Computed values

We ran RPBE on zinc-blende InAs (F-43m) (compare: elements) and found that its volume calculated with the RPBE functional is 30.59 Å^3/atom and its RPBE formation energy is -0.231 eV per atom. In experiments on it, the volume is 27.79 Å³/atom (diffraction) and the formation enthalpy is -57.7 kJ/mol, or -0.299 eV/atom (ZnS type, 298 K). When LiCu2Sn (P63/mmc, hexagonal) (compare: mixture) is calculated with RPBE, the volume calculated with the RPBE functional is 16.09 Å^3/atom and the RPBE formation energy is -0.174 eV per atom.